HgMg<sub>3</sub>S<sub>3</sub>Se (space group No. 160) by hybrid DFT (HSE06) => calculated VBM–CBM gap 2.1 eV
Cu<sub>2</sub>MnPt (space group No. 139), +4.5% uniaxial deformation along [110] by hybrid DFT (HSE06) => density of states within about 0.2 eV of the Fermi energy 0.269 states/eV per atom, spin polarization around the Fermi energy -23.69 %, largest on-site spin moment 4.399 μB, strain energy per atom 11.75 meV/atom, uniaxial stress (+ tensile, − compressive) 5.384 GPa
CdS<sub>4</sub>Te<sub>2</sub>Zn<sub>5</sub> (space group No. 8) by WC (remark: doubtful) => directionally averaged hole effective mass (harmonic mean) 0.541 m₀
As<sub>2</sub>Cd (space group No. 98), under biaxial strain of -1.5% in the (110) plane by hybrid DFT (HSE06) => calculated minimum direct band gap 1.563 eV, strain energy per atom 3.852 meV/atom, mean in-plane stress (negative in compression) -1.658 GPa
K<sub>2</sub>Li<sub>2</sub>MgTe<sub>4</sub>Zn (space group No. 8) by PET-OMat-S+D3(BJ) (machine-learned potential) => polycrystalline transverse sound velocity 1.925 km/s, θ<sub>D</sub> from the mean sound velocity 206.7 K
CoNiPt<sub>2</sub>Si<sub>2</sub> (space group No. 160), under biaxial strain of +1.5% in the (0001) plane by DFT (r2SCAN) => lowest ω<sub>opt</sub>(Γ) (< 0 if imaginary) 100.7 cm-1
Co2MnSn (space group Fm-3m) by DFT (LDA) => E<sub>form</sub> -0.1 eV/atom [measured: formation enthalpy = -62.41 kJ/mol (powder, 298 K, high-temperature direct synthesis calorimetry)]
AlN<sub>4</sub>Sc<sub>2</sub>Y (space group No. 99), in the Sc<sub>2</sub>InAlN<sub>4</sub> lattice by hybrid DFT (HSE06) => mean nearest-neighbour distance 2.093 Å, ⟨d⟩ from the Y site to its 6 NNs 2.255 Å